Calculated properties

* MgZnO2 (P3m1): PBE+D3(BJ) calculated direct gap Eg,dir 1.750 eV; vs experiment: MgZnO2 (alloy, P63mc): band gap 4.5 eV (film)
* cubic BaTiO3 (Pm-3m): LDA calculated electronic band gap 1.6 eV; vs experiment: band gap 3.41 eV (thermal gap from high-temperature equilibrium conductivity (above 600 C), conductivity minimum vs PO2)
* Ti2PtNiGe2 (R3m), (11-20) surface, 8.1 Å film: BLYP conduction band minimum below the vacuum level 3.4 eV
* CTa (P63mc), neutral point defect V(Ta) (site 2 of 2), 32-atom cell, Ta-rich: r²SCAN ΔEf 4.1 eV
* MnSn2 (I4/mcm), (101) surface plane, 6.2 Å film: GGA-PBEsol γ_surf 1.0 J/m^2
* Al2N3Y (P-3m1): HSEsol calculated direct gap Eg,dir 2.571 eV
* C15 TiCo2 (Fd-3m), neutral Ti-on-Co antisite, 24-atom cell: WC electronic density of states near the Fermi level (within about 0.4 eV) 1.328 states/eV per atom
* OSn (Pmn21), nanosheet, 4 layers: HSEsol conduction band minimum below the vacuum level 3.2 eV; vs experiment: OSn (P4/nmm): electron affinity 3.8 eV (printed film about 4 nm thick, UPS)
* CoNiSi2 (Pmn21), (010) surface plane, 10.4 Å film: GGA-PBEsol (remark: doubtful: it includes the strain energy of another functional's geometry) γ_surf 2.9 J/m^2
* C (R-3), (10-11) surface plane, 10.2 Å film, hydrogen-capped: r²SCAN slab thickness between the outermost non-H nuclei 9.422 angstrom, minimum interatomic distance excluding H atoms 1.455 angstrom
* HfTiN2 (P-6m2), neutral N interstitial, 36-atom cell, from the pure elements: PET-MAD-S 1.6 (machine-learned potential) ΔEf 3.9 eV
* α-V2O5 (Pmmn), sheet, 1 layer: LDA conduction band minimum below the vacuum level 7.0 eV; vs experiment: V2O5 (Pmmn): electron affinity 6.46 eV